Fm-3m SrF2(111) on P42/nmc ZrO2(100), fit 2
functional: r2SCAN+rVV10 with HSE06 band edges
hole barrier from SrF2 into ZrO2: -2.62 eV
electron barrier from ZrO2 into SrF2: 0.755 eV

cinnabar HgTe
functional: HSE06 with spin-orbit coupling where it matters, at 300 K
electron density-of-states effective mass (HSE06): 0.29 mₑ

F-43m GaN(110) on P63/mmc BN(0001)
functional: r2SCAN+rVV10 with HSE06 band edges
hole barrier from GaN into BN: 0.297 eV
electron barrier from BN into GaN: -2.22 eV

fluorite CaF2(111) on top of orthorhombic MgTi2O5(001)
functional: r2SCAN+rVV10 with HSE06 band edges
hole barrier from CaF2 into MgTi2O5: -3.24 eV
electron barrier from MgTi2O5 into CaF2: 1.80 eV

orthorhombic MgTe2O5(110) on top of hexagonal InGaO3(0001)
functional: r2SCAN+rVV10 with HSE06 band edges
hole barrier from MgTe2O5 into InGaO3: 1.78 eV
electron barrier from InGaO3 into MgTe2O5: 1.75 eV

hexagonal GaN(11-20) on top of ferroelectric orthorhombic HfO2(210)
functional: r2SCAN+rVV10 with HSE06 band edges
hole barrier from GaN into HfO2: 1.75 eV
electron barrier from HfO2 into GaN: -1.09 eV
observed: the interface of GaN with HfO2: valence band offset 0.5 eV (GaN's edge is the higher, ALD HfO2, XPS), conduction band offset 0.9 eV (HfO2's edge is the higher, PEALD HfO2, XPS)

Ti/ZnS(110) interface
functional: r2SCAN meta-GGA
γ_int: -1.39 J/m²

cubic PtAl(111)/cubic BAs(111)A stack, fit 4
functional: r2SCAN+rVV10
remark: this method failed a lab check: work of separation
ideal work of separation: 3.47 J/m²

CsCl-type NdCd(110)/tetragonal ZnF2(110) stack
functional: r2SCAN+rVV10
remark: this method failed a lab check: work of separation
ideal work of separation: 1.51 J/m²

Y3Si5/InAs(110) interface
functional: r2SCAN with HSE06 band edges
remark: this method failed a lab check: a barrier's change between two contacts on one III–V crystal; this method failed a lab check: a barrier's change between two nitrides or other such compounds on Si or Ge
Φ_Bn: -0.665 eV
Φ_Bp: 0.914 eV

cubic LaRu2(110)/hexagonal AlN(11-20) interface
functional: r2SCAN+rVV10 with HSE06 band edges
remark: this method failed a lab check: a barrier's change between two metals on one substrate
Φ_Bn: 2.86 eV
Φ_Bp: 2.78 eV

TiAl (space group R-3m)
functional: a learned potential, on a structure that the potential relaxed and DFT didn't
volume of the MLFF-optimized structure without DFT optimization: 16.14 Å³ per atom
E_f (MLIP energy and geometry, not DFT-relaxed): -0.348 eV atom⁻¹
MLP-predicted formation energy with respect to competing phases for a structure relaxed by the MLP only, without DFT: 50 meV atom⁻¹
observed: TiAl (P4/mmm): formation enthalpy -70.2 kJ/mol

orthorhombic ZrSi(010)/cubic CdSe(100) stack
functional: r2SCAN+rVV10
closest atomic contact across the interface: 2.48 Å
interfacial dipole: -1.40 eV

cubic ScF3(110) on top of rhombohedral RhF3(10-14)
functional: r2SCAN+rVV10 with HSE06 band edges
hole barrier from ScF3 into RhF3: -2.84 eV
electron barrier from RhF3 into ScF3: 2.75 eV

P-6m2 WN(0001) on Pm-3n W(110)
functional: r2SCAN+rVV10
ideal work of separation: 6.54 J/m²
closest atomic contact across the interface: 2.56 Å
ΔΦ (WN relative to W): 0.460 eV

hexagonal Ti(0001)/orthorhombic CaTiO3(100) stack
functional: r2SCAN+rVV10
remark: this method failed a lab check: work of separation
ideal work of separation: 2.92 J/m²

interface of InxGa1−xAs (x = 0.375) with InxGa1−xP (x = 0.75) (substrate: In0.375Ga0.625As(001))
functional: HSE06 with spin–orbit coupling
electron barrier from In0.375Ga0.625As into In0.75Ga0.25P: 0.321 eV
hole barrier from In0.375Ga0.625As into In0.75Ga0.25P: 0.425 eV
calculated bandgap of In0.375Ga0.625As: 0.743 eV
calculated bandgap of In0.75Ga0.25P: 1.49 eV

CsBeP (space group P63/mmc)
functional: r2SCAN meta-GGA
volume: 24.3 Å³ per atom

bcc Na(110)/cubic Ar(110) stack
functional: r2SCAN+rVV10
closest atomic contact across the interface: 4.06 Å
interfacial dipole: 0.201 eV

M-LiTa3O8(110) on top of orthorhombic Y3TaO7(100)
functional: r2SCAN+rVV10 with HSE06 band edges
hole barrier from LiTa3O8 into Y3TaO7: -1.75 eV
electron barrier from Y3TaO7 into LiTa3O8: -1.91 eV

monolayer GeS on TiN(100)
functional: r2SCAN+rVV10 with HSE06 band edges
remark: this method failed a lab check: a barrier's change between two contacts, against spectra
Φ_Bn: 0.323 eV
Φ_Bp: 2.08 eV

NaB7C2 (space group P4/mmm)
functional: r2SCAN+rVV10
E_f: -0.04 eV atom⁻¹

chalcopyrite CaGeN2
functional: r2SCAN meta-GGA
volume: 13.2 Å³ per atom

PbMg2O4 (space group P4122)
functional: DD-r2SCANH with spin-orbit coupling
DD-r2SCANH minimum direct gap minus fundamental gap: 0.00 eV

corundum-type In2O3 (space group R-3c)
functional: G0W0 with spin-orbit coupling
calculated band-gap energy: 2.99 eV
observed: optical gap 3.7 eV (corundum (α))

Fm-3m TiN(100) on Fm-3m CdF2(110)
functional: r2SCAN+rVV10 with HSE06 band edges
remark: this method failed a lab check: a barrier's change between two metals on one substrate
Φ_Bn: 0.136 eV
Φ_Bp: 5.09 eV

fluorite ThO2(111)/trigonal La2O3(0001) stack, fit 3
functional: r2SCAN+rVV10
ideal work of separation: 0.982 J/m²
closest atomic contact across the interface: 2.36 Å
interfacial dipole: 0.182 eV

trigonal CaI2(0001)/chalcopyrite CuBS2(101) stack
functional: r2SCAN+rVV10
ideal work of separation: 0.247 J/m²
closest atomic contact across the interface: 2.83 Å
interfacial dipole: -0.556 eV

γ-Li3PO4(110) on top of orthorhombic ZnSiN2(100), fit 4
functional: r2SCAN+rVV10 with HSE06 band edges
hole barrier from Li3PO4 into ZnSiN2: -2.08 eV
electron barrier from ZnSiN2 into Li3PO4: 1.00 eV

zircon-type HfSiO4(101) on top of cubic SiGe(110)
functional: r2SCAN+rVV10 with HSE06 band edges
hole barrier from HfSiO4 into SiGe: -3.02 eV
electron barrier from SiGe into HfSiO4: 3.26 eV

Fm-3m PbSe(100) on C2/m MnPS3(001)
functional: r2SCAN+rVV10
ideal work of separation: 0.322 J/m²
closest atomic contact across the interface: 3.65 Å
interfacial dipole: 0.0667 eV

Ba3ReN4Br (space group Pnma)
functional: r2SCAN+rVV10
volume: 21.9 Å³ per atom